First-principles data

According to DFT-LDA, Pt3PdGe2Si2 [Pm] (at 4 GPa) has a volume of 15 Å³ per atom.
According to PET-MAD-S 1.6 (machine-learned potential), Sn2CGe [Pmn21, No. 31] has a bulk modulus of 78 GPa.
At the r2SCAN meta-GGA level, α-Ti [P63/mmc] (-1.6% biaxial strain in the (0001) plane) shows a lowest optical phonon at the zone centre (negative if imaginary) of 143.4 cm⁻¹.
At the SevenNet-l3i5 (machine-learned potential) level, BiRuO3 [R3m, No. 160] shows an elastic constant C44 of 47.07 GPa, a highest zone-centre vibration of the computed cell of 573.5 cm⁻¹, a Poisson's ratio (Hill average) of 0.385, a longitudinal speed of sound in a polycrystal of 4.076 km/s, a transverse speed of sound in a polycrystal of 1.765 km/s and an elastic Debye temperature of 248.6 K.
According to DFT (PBEsol), Ti2CoCu [P4/mmm, No. 123] has an energy of formation of -0.2 eV per atom.
At the SevenNet-l3i5 (machine-learned potential) level, GaAl3O6 [Cm, No. 8] (uniaxial strain ε = +0.8% along [001]) shows a volume of 10 Å³ per atom.
At the PBEsol+D3 level, Al3SbAs2 [P3m1, No. 156] shows a computed smallest direct gap of 0.773 eV.
At the PBE+U level, BaFe7O9 [Pmm2] shows a largest spin moment on one atom of 4.200 μB.
According to DFT (PBEsol), HfRuSe4 [P4/mmm, No. 123] has an energy of formation of -0.5 eV per atom.
According to DFT (PBEsol), LiCuBi [F-43m, No. 216] has a lowest optical phonon at the zone centre (negative if imaginary) of 126.4 cm⁻¹.
At the DFT (PBE) level, Hf2TiSiO8 [I-4m2, No. 119] (strained +1.2% in shear between [110] and [001]) shows a hole mass (harmonic mean over directions) of 4.294 m_e.
According to B3LYP, Ba2ScTaO6 [Pmm2, No. 25] has a computed smallest direct gap of 2.941 eV. Experimentally, Ba2ScTaO6 (Fm-3m) has a band gap of 4.66 eV (powder, diffuse reflectance).
According to PET-OMat-S+D3(BJ) (machine-learned potential), InGaSSe [P-6m2, No. 187] (remark: without LO-TO splitting) has a top optical phonon of 316 cm⁻¹.
According to DFT (PBE), In3GaP4 [Cm, No. 8] ((001)-plane biaxial strain: +1.5%, cell clamped out of plane) has a mean electron mass of 0.04 electron masses.
According to DFT (PBE), LaYAl2O6 [P4/mmm, No. 123] has a hole mass (harmonic mean over directions) of 0.823 m_e.
According to DFT (PBE), FeCo3 [Pmm2] (-3% biaxial strain in the (010) plane, other dimensions held) has a mean distance to the nearest neighbour of 2.413 Å, a shortest distance from Fe to its first shell of neighbours of 2.418 Å and a longest distance from Fe to its first shell of neighbours of 2.496 Å.
According to DFT (PBE), C54 TiSi2 [Fddd] (+2.4% uniaxial strain along [010]) (remark: doubtful: the average over energy may be far from the value at the Fermi level itself, and can even change the other way) has a density of states within about 0.2 eV of the Fermi level of 0.382 states/eV per atom.
According to DFT (PBE), KCuMoN2 [P-4m2, No. 115] (uniaxial strain ε = -1.5% along [100]) has a volume of 17 Å³ per atom.
According to PBE+D3(BJ), TiSn3S8 [Pm, No. 6] ((001)-plane biaxial strain: +1.6%, cell clamped out of plane) has a mean distance to the nearest neighbour of 2.534 Å, a shortest distance from Sn to its first shell of neighbours of 2.557 Å and a longest distance from Sn to its first shell of neighbours of 2.687 Å.
At the PET-MAD-S 1.6 (machine-learned potential) level, TaV2Si3C6 [P3m1] shows an energy of formation of -0.1 eV per atom.
According to EAM (force field), TiTa2Al9 [Fmmm, No. 69] (under biaxial strain of +1% in the (001) plane) has an energy relative to the unstrained cell of 1.548 meV/atom and a mean in-plane stress, positive in tension of 1.421 GPa.
At the GW (G₀W₀@PBEsol) level, WMoS2Se2 [P3m1] (-1% uniaxial strain along [11-20]) shows a computed band gap of 1.1 eV. In experiments on WMoS2Se2 (alloy, P63/mmc), the optical gap is 1.74 eV (nanostructure, UV-Vis absorbance).
At the r2SCAN+rVV10 level, Y3Ag2HgMg3 [Amm2] shows a density of states within about 0.2 eV of the Fermi level of 0.973 states/eV per atom.
According to DFT (PBEsol), TmNiP [F-43m, No. 216] has a density of 8.568 g/cm³, a mean distance to the nearest neighbour of 2.534 Å, a lattice constant a of 5.853 Å and a mean distance from the P site to its 4 nearest neighbours of 2.534 Å.